DFT results

Within DFT (PBEsol), CdZn3O4 (space group Amm2, no. 38) is found to have a volume of 13.5 Å³/atom. In the lab, SrF2 (Fm-3m) shows a volume of 15.54 Å³/atom (diffraction). fluorite-type SrF2 was studied in PET-MAD-S 1.6+D3(BJ) (machine-learned potential), where its volume equals 16.1 Å³/atom.